Formula & Space group & Case & Method & Remark & Result & measured \\
\hline
trigonal Co1 In3 Ir2 & P$\bar{3}$m1, no. 164 & - & r²SCAN & doubtful & elastic constant C$_{44}$ 42.31 GPa; orbital moment m$_{orb}$ of the most strongly magnetic element 0.037 μB; Poisson's ratio from the Hill-averaged bulk and shear moduli 0.365; longitudinal acoustic velocity (polycrystalline average) 4.176 km/s; polycrystalline transverse sound velocity 1.924 km/s; Debye temperature derived from elastic moduli 253.4 K & - \\
tetragonal Mn1 Ni2 Pt1 W2 & P4mm, no. 99 & - & GGA-PBEsol & not the ground state & lowest zone-centre optic mode frequency (negative when imaginary) 66.93 cm⁻¹ & - \\
rhombohedral Sb4 Se3 & R$\bar{3}$m, no. 166 & +3% biaxial strain parallel to (0001) & HSE06+D3(BJ) & - & strain energy E$_s$ 13.23 meV per atom; average in-plane stress (tensile positive) 2.679 GPa & - \\
hexagonal Pd2 Si1 & P6$_3$/mmc, no. 194 & pressure: 20 GPa & WC & - & DOS within ~0.2 eV of E$_F$ 0.402 states/eV per atom & - \\
RuCo4NiTi2 & R-3m & - & GGA-PBEsol & - & magnetic moment per atom 0.6 μB per atom & - \\
rhombohedral Bi2 Se2 Te1 & R3m, no. 160 & - & r2SCAN+D3(BJ) & - & cell volume per atom 31 Å^3/atom & Bi2 Se2 Te1 (R-3m): volume 29.43 Å³/atom (diffraction) \\
KSbI4 & C2/m & +1.5% biaxial strain in the (100) plane, other dimensions held & DD-RSH-CAM & - & calculated min. direct gap 2.763 eV & - \\
tetragonal Ba1 Ge3 Pt1 & I4mm, no. 107 & - & LAK & doubtful: it includes the strain energy of another functional's geometry & ΔE$_f$ -0.6 eV/atom & - \\
rhombohedral Cu1 F6 Zr1 & R$\bar{3}$, no. 148 & - & mBEEF & doubtful: the average over energy may be far from the value at the Fermi level itself, and can even change the other way & DOS within ~0.4 eV of E$_F$ 0.335 states/eV per atom & - \\
trigonal ordered Hf$_{0.5}$Zr$_{1.5}$SiC$_3$ & P3m1, no. 156 & - & PET-MAD-S 1.6 (machine-learned potential) & without LO-TO splitting & ω$_{max}$(Γ) 865 cm⁻¹ & - \\
tetragonal Al1 Na1 Se2 & I$\bar{4}$2d, no. 122 & -0.8% [110] uniaxial strain & HSE & - & calculated energy gap 3.7 eV & - \\
tetragonal Pt4 Se1 & P$\bar{4}$2$_1$c, no. 114 & - & MS-PBEl & - & ΔE$_f$ 0.2 eV/atom & - \\